First-principles data

GGA-PBEsol predicts that Ce2FeNiN (space group P4/mmm) has an elastic constant C33 of 359.5 GPa, an elastic constant C44 of 8.13 GPa and a Poisson's ratio (Hill average) of 0.392.
r²SCAN+D3(BJ) predicts that As₇PS₁₂ (space group Pm) has a calculated smallest direct gap of 1.380 eV.
r²SCAN gives Ti5Mo3C2N2 (space group C2) a calculated band gap of 0.0 eV.
HSE predicts that In2GaBP4 (space group I-42m) has a calculated smallest direct gap of 1.573 eV.
GGA-PBEsol gives SrP3 (space group C2/m) a volume of 21 Å³/atom.
HSE predicts that YBiO₂Se (space group Cmcm) (+1.2% biaxial strain parallel to (100)) has a longest distance from O to its first shell of neighbours of 2.275 Å and a strain normal to the (100) plane of -0.617 %.
HSE predicts that Fe₂WCSn (space group P4/mmm) (ε_biax = +2% in the (001) plane, all other strains zero) has a net moment of 0.8 μB/atom.
LAK predicts that CdOsBr₆ (space group R-3) has a calculated band gap of 0.0 eV.
r²SCAN gives bcc indium a volume of 27 Å³/atom. When In (I4/mmm) is measured, the volume is 26.14 Å³/atom (diffraction).
PET-OMat-S (machine-learned potential) gives Ga₂Al₅As₄Sb₃ (space group R3m) a bulk modulus of 55 GPa.
GGA-PBEsol predicts that ZrCrGe (space group I4/mmm) (remark: not the ground state; doubtful) has a volume of 16 Å³/atom.
HSE12s predicts that Fe5Pt4Ni (space group P4/mmm) (+1.5% uniaxial strain along [001], other dimensions held) has a net moment of 1.9 μB/atom.
GGA-PBEsol predicts that MnFe (space group Cmmm) (+1.2% biaxial strain in the (010) plane) (remark: doubtful) has a lattice constant a of 3.510 Å, a lattice constant b of 10.25 Å, a lattice constant c of 3.514 Å, a density of 8.730 g/cm³, a mean distance to the nearest neighbour of 2.434 Å and a shortest distance from Mn to its first shell of neighbours of 2.436 Å.
WC predicts that NaHgSe (space group C2/m) has a calculated smallest direct gap of 1.198 eV.
DFT-LDA predicts that indium antimonide (space group Cmcm) has a density of states within about 0.4 eV of the Fermi level of 0.392 states/eV per atom.
r²SCAN gives Ca₂Lu₂O₅ (space group P4/mmm) a volume of 15 Å³/atom.
GGA-PBEsol gives CuAuSn₈ (space group C222) (+1.6% biaxial strain parallel to (010)) a volume of 24 Å³/atom.
DFT-LDA gives Ge₇Si₅ (space group Pm) a hole mass (harmonic mean over directions) of 0.117 m_e.
PET-OMAD-S (machine-learned potential) gives Cr₃WB₄ (space group Pc) (-1.2% biaxial strain parallel to (001)) a volume of 9 Å³/atom.
PBEsol+U+SOC gives half-Heusler ErNiBi a density of states within about 0.2 eV of the Fermi level of 0.067 states/eV per atom, a largest spin moment on one atom of 2.845 μB and a largest orbital moment on one atom, in size of 3.420 μB.
r²SCAN predicts that LaPdZn (space group Pnma) (uniaxial strain ε = -2% along [001]) has a density of states within about 0.4 eV of the Fermi level of 0.646 states/eV per atom, an energy relative to the unstrained cell of 1.146 meV/atom and a uniaxial stress, positive in tension of -0.507 GPa.
r²SCAN gives BeZnSi₂P₄ (space group Aem2) (remark: doubtful: the gap is so narrow that the bands may be inverted) a hole mass (harmonic mean over directions) of 0.426 m_e.
DFT-LDA gives Rh₃Tl₄ (space group R-3m) a volume of 19 Å³/atom.
GGA-PBEsol gives Rh₄Fe (space group R-3m) (at 12 gigapascals) a volume of 13 Å³/atom.